Computed values

r²SCAN+rVV10 gives C7H6INO4S (space group P21/c) a H–O nearest-neighbor distance of 0.97 angstrom, a C–H nearest-neighbor distance of 1.08 angstrom, a C–O nearest-neighbor distance of 1.22 angstrom, a dNN(C–C) of 1.38 angstrom, a C–N nearest-neighbor distance of 1.38 angstrom and an O–S nearest-neighbor distance of 1.44 angstrom. r²SCAN gives rhombohedral SrCa2Mg2In2 (space group #166) an optical absorption per unit volume of a small spherical particle in water between 400 and 700 nm of 20 μm²/μm³ and an optical absorption per unit volume of a small spherical particle in water between 700 and 1350 nm of 3.6 μm²/μm³. r²SCAN+rVV10 gives monoclinic C14H8ClCuN5O4 (space group #9) a N 2p electron count per atom (filled states) of 3.7, an occupied N 2p band center relative to the valence band maximum of -4.16 eV, a H 1s electron count per atom (filled states) of 0.7, an occupied H 1s band center relative to the valence band maximum of -5.69 eV, a Cl 3p electron count per atom (filled states) of 1.4 and an occupied Cl 3p band center relative to the valence band maximum of -7.62 eV. r²SCAN gives cubic Ta4CN3 (space group #221) an unscreened Drude plasma energy of 9.65 eV, a −Re(ε)/Im(ε) at a wavelength of 633 nm of 2.8, a percentage of solar radiation absorbed by an opaque slab of 11 %, a T_lum (film thickness 10 nm) of 31 % and a mean interband ε″ (800–2500 nm) of 36. r²SCAN gives Sc3Ir2Cu (space group P4/mmm) a Sc–Ir nearest-neighbor distance of 2.77 angstrom and a Sc–Cu nearest-neighbor distance of 2.81 angstrom. r²SCAN predicts that orthorhombic Sc2AgSi3 (space group #69) has a modulus of elasticity in shear of 52.2 GPa, a Young's modulus of elasticity of 134 GPa, a Poisson's coefficient ν of 0.28, a crystal density of 4.43 g/cm³, a modulus of hydrostatic compression of 95.2 GPa and a universal elastic anisotropy index of 0.50. r²SCAN+rVV10 predicts that orthorhombic C6H9NO3 (space group #29) has a H–N nearest-neighbor distance of 1.02 angstrom, a C–H nearest-neighbor distance of 1.09 angstrom and a C–O nearest-neighbor distance of 1.19 angstrom. r²SCAN predicts that Zr3RhGa3Ge2 (space group P-62m) has a theoretical band-gap energy of 0.0 eV. r²SCAN+rVV10 predicts that triclinic C15H12CrN2O2S2 (space group #2) has an E_f of -0.1 eV per atom. r²SCAN gives hexagonal BaGdSi4N7 (space group #186) a zz component of the Ba electric-field-gradient tensor in its principal axis system of -0.07 ×10²¹ V/m², an EFG asymmetry parameter η at the Ba site of 0.00, an abs(CQ) for Ba of 0.401 MHz, a highest-frequency Ba NQR line of 0.201 MHz, a zz component of the Gd electric-field-gradient tensor in its principal axis system of -3.46 ×10²¹ V/m² and an EFG asymmetry parameter η at the Gd site of 0.00. r²SCAN+rVV10 shifted to the HSE06 gap predicts that tetragonal Tl2AsOF5 (space group #107) has an E_onset (direct absorption, α = 1/μm) of 4.55 eV, a theoretical absorption threshold measured from the band-gap energy of 0.00 eV, an E_onset (direct absorption, α = 10/μm) of 4.99 eV, an α at 589 nm (direct transitions only) of 0.00 per μm and a theoretical maximum power conversion efficiency of a 0.5 μm thick solar cell from direct absorption of 0.0 %. r²SCAN+rVV10 gives trigonal Ca2LaSb2 (space group #164) an ε″ (interband, 3 eV) of 8.1 and an ε″ (interband, 5 eV) of 7.4. r²SCAN predicts that tetragonal Mg2Pd9Cu (space group #123) has a bulk modulus K of 154 GPa. r²SCAN gives tetragonal lithium iodate a me* in the ab plane of 5.2 m0 and an electron effective mass along [001] of 1.2 m0. r²SCAN+rVV10 predicts that EuMn2Sb2 (space group P-3m1) has a m(Eu) of 6.86 Bohr magnetons and a m(Sb) of -0.02 Bohr magnetons. Experimentally, it has an ordered moment of 7 μB (for Eu, saturation magnetization). r²SCAN gives monoclinic Cs2GeF4 (space group #11) an electron effective mass along the b axis of 0.98 m0, a mn* at 13° to the bc-plane normal of 3.0 m0 and an electron effective mass at 13° from the c axis of 8.1 m0. r²SCAN predicts that orthorhombic SrZnGe2 (space group #63) has a Zn 3d electron count per atom (filled states) of 9.9, an EF-referenced center of mass of the occupied Zn 3d partial DOS of -7.89 eV, a Ge 4s electron count per atom (filled states) of 1.6, an EF-referenced center of mass of the occupied Ge 4s partial DOS of -8.66 eV, a Ge 4p electron count per atom (filled states) of 3.5 and an EF-referenced center of mass of the occupied Ge 4p partial DOS of -2.96 eV. r²SCAN gives orthorhombic Sr2Pd4Ga3 (space group #64) an optical absorption per unit volume of a small spherical particle in water between 400 and 700 nm of 25 μm²/μm³ and an optical absorption per unit volume of a small spherical particle in water between 700 and 1350 nm of 5.2 μm²/μm³. r²SCAN gives tetragonal YCrFeSi2 (space group #119) a plasma energy of 2.57 eV, a root-mean-square Fermi velocity of 3.25 ×10⁵ m/s, an interconnect figure of merit ρλ of 24.9 ×10⁻¹⁶ Ω m², a lowest plasma frequency ωp of 1.88 eV, a maximum plasma energy ħω_p of 2.86 eV and a ρ0λ along the best axis of 20.2 ×10⁻¹⁶ Ω m². r²SCAN predicts that tetragonal Ca2Pd4Sb3As (space group #115) has a theoretical band-gap energy of 0.0 eV. r²SCAN predicts that orthorhombic Ca2RhIrGa (space group #44) has an E_f of -0.6 eV per atom. r²SCAN gives monoclinic Sc4Ir2In5 (space group #10) a Sc 3d electron count per atom (filled states) of 1.9, an EF-referenced center of mass of the occupied Sc 3d partial DOS of -2.12 eV, an Ir 5d electron count per atom (filled states) of 8.0, an EF-referenced center of mass of the occupied Ir 5d partial DOS of -2.83 eV, an In 5s electron count per atom (filled states) of 1.2 and an EF-referenced center of mass of the occupied In 5s partial DOS of -5.64 eV. GW (G0W0 from r²SCAN) gives ZrTiO4 (space group P2/c) a theoretical minimum direct band gap of 5.30 eV, a Z_VBM of 0.75, a QP weight at the CBM of 0.75, a theoretical band gap with SOC of 4.96 eV and a theoretical lowest direct energy gap with spin–orbit effects of 5.30 eV. In experiments on ZrTiO4 (alloy, Pbcn), the band gap is 3.65 eV (diffuse reflectance at room temperature). r²SCAN predicts that hexagonal Ti3Nb2Ge3 (space group #193) has an avg. Bader vol. (Ti) of 12.7 Å³, an avg. Bader vol. (Nb) of 15.1 Å³ and an avg. Bader vol. (Ge) of 22.0 Å³. r²SCAN gives tetragonal HfPd12Sn3 (space group #123) an ε″ (interband, 0.5 eV) of 41, an ε″ (interband, 0.75 eV) of 43, an ε″ (interband, 1 eV) of 42, an ε″ (interband, 1.25 eV) of 43, an ε″ (interband, 1.5 eV) of 41 and an ε″ (interband, 2 eV) of 33. r²SCAN+rVV10 shifted to the HSE06 gap gives monoclinic CeS2Cl2 (space group #12) a long-wavelength limit of the optical refractive index n∞ of 2.30, an ion-clamped dielectric constant of 5.29, an optical constant n at 589 nm of 2.45, a long-wavelength birefringence of 0.259, a birefringence at 589 nm of 0.351 and an E_onset (direct absorption, α = 1/μm) of 1.74 eV. r²SCAN+rVV10 predicts that triclinic C16H15NO2 (space group #2) has a theoretical volume deformation potential of the minimum direct band gap of 1.94 eV and a modulus of hydrostatic compression of 10.0 GPa. r²SCAN gives triclinic KPbO2 (space group #2) a modulus of elasticity in shear of 22.7 GPa, a Young's modulus of elasticity of 56.4 GPa, a Poisson's coefficient ν of 0.24, a crystal density of 6.51 g/cm³, a modulus of hydrostatic compression of 33.1 GPa and a universal elastic anisotropy index of 0.88. r²SCAN gives monoclinic Cu6Zn2Sn (space group #12) a Cu 3d electron count per atom (filled states) of 9.8, an EF-referenced center of mass of the occupied Cu 3d partial DOS of -3.30 eV, a Zn 3d electron count per atom (filled states) of 10, an EF-referenced center of mass of the occupied Zn 3d partial DOS of -7.86 eV, a Sn 5s electron count per atom (filled states) of 1.6 and an EF-referenced center of mass of the occupied Sn 5s partial DOS of -8.12 eV. r²SCAN+rVV10 predicts that triclinic C10H12O3 (space group #2) has a C 2p electron count per atom (filled states) of 2.7, an occupied C 2p band center relative to the valence band maximum of -5.02 eV, a H 1s electron count per atom (filled states) of 0.6, an occupied H 1s band center relative to the valence band maximum of -5.40 eV, an O 2p electron count per atom (filled states) of 4.5 and an occupied O 2p band center relative to the valence band maximum of -4.98 eV. r²SCAN predicts that hexagonal Ca2NiZn2P3 (space group #194) has an atomic volume of 18 A^3/atom. r²SCAN gives orthorhombic Ti5Rh6Cu (space group #71) a theoretical band-gap energy of 0.0 eV.